DFT results

In experiments on unstrained Te (trigonal, P3121), the highest zone-centre phonon is 140 cm⁻¹ (300 K, Raman scattering). LDA predicts that trigonal Te in P3121 (+1.5% biaxial strain in the (0001) plane) (remark: without LO-TO splitting) has a highest optical phonon frequency at Γ of 126 cm⁻¹.
MACE-MPA-0 (machine-learned potential) gives monoclinic RuTa2CN2 in Cm (remark: without LO-TO splitting) a highest optical phonon frequency at Γ of 463 cm⁻¹.
GGA-PBEsol gives rhombohedral Pb2SSe in R-3m (external pressure of 3 GPa) (remark: without LO-TO splitting) a highest optical phonon frequency at Γ of 202 cm⁻¹.
PET-MAD-S 1.6 (machine-learned potential) gives tetragonal KAlF4 (potassium aluminium tetrafluoride) in I-4m2 (remark: without LO-TO splitting) a highest optical phonon frequency at Γ of 787 cm⁻¹.